Calculated properties

crystal & space group & system & lab value & functional & remark & result \\
\hline
Al2Se2Te & Immm & - & - & WC & doubtful & DOS within ~0.2 eV of E$_F$ 0.196 states/eV per atom \\
BiPd$_3$ & #59 & - & - & BLYP & - & DOS within ~0.2 eV of E$_F$ 0.490 states/eV per atom \\
cubic cadmium fluoride & - & uniaxial strain ε = -2.25% along [111] & unstrained CdF2 (Fm-3m): volume 13.03 Å³/atom (diffraction) & DFT (r2SCAN) & - & V/N 13.1 A^3/atom \\
Al2B2P3As & P3m1 & - & - & MACE-MPA-0 (machine-learned potential) & - & lowest zone-centre optic mode frequency (negative when imaginary) 58.04 cm-1 \\
aluminum niobate & #13 & - & - & DFT (r2SCAN) & without LO-TO splitting & highest Γ-point phonon frequency 847 cm-1 \\
trigonal barium disilicide & - & +5.4% shear, axes [0001] and [1$\bar{1}$00] & - & DFT (r2SCAN) & - & average distance from each atom to its closest neighbor 2.710 Å; shortest Si–neighbor distance in the first coordination shell 2.430 Å; longest Si–neighbour distance in the first coordination sphere 2.460 Å \\
SnPb$_2$CaTe$_4$ & #10 & - & - & WC & doubtful & hole effective mass m$_h$* harmonically averaged over directions 0.071 mₑ \\
Cs$_2$H$_6$GeO$_6$ & #148 & - & - & AM05 & - & orientationally averaged electronic relative permittivity ε$_r$,∞ 2.819; static refractive index n(0) averaged over directions 1.679; refractive index difference n$_e$ − n$_o$ 0.022 \\
PtMoNb$_2$ & #225 & - & - & DFT (LDA) & - & ΔE$_f$ -0.21 eV per atom \\
BeAg2TiSe4 & I-4 & at 1 GPa & - & DFT-PBEsol & without LO-TO splitting & highest Γ-point phonon frequency 471 cm-1 \\
Rh$_2$TiNb$_3$ & #99 & - & - & optB88-vdW & - & V/N 16.7 A^3/atom \\
CuPtSr$_2$ & #160 & - & - & DFT-PBEsol & - & elastic Debye temperature θ$_D$ 148.5 K \\
Ga$_2$CaSiP$_3$N & #8 & - & - & DFT (r2SCAN) & - & ΔE$_f$ -0.58 eV per atom \\
Sn$_2$GeS$_2$Se$_4$ & #156 & - & - & r2SCAN+D3(BJ) & - & ΔE$_f$ -0.37 eV per atom \\
Zn$_5$CdS$_4$Se$_2$ & #156 & +2.25% shear, axes [11$\bar{2}$0] and [1$\bar{1}$00] & - & DFT-PBEsol & - & strain energy 0.929 meV/atom; shear component of the stress tensor 0.627 GPa \\
Bi$_2$CuF$_8$ & #12 & - & - & DFT (r2SCAN) & - & ΔE$_f$ -2.36 eV per atom \\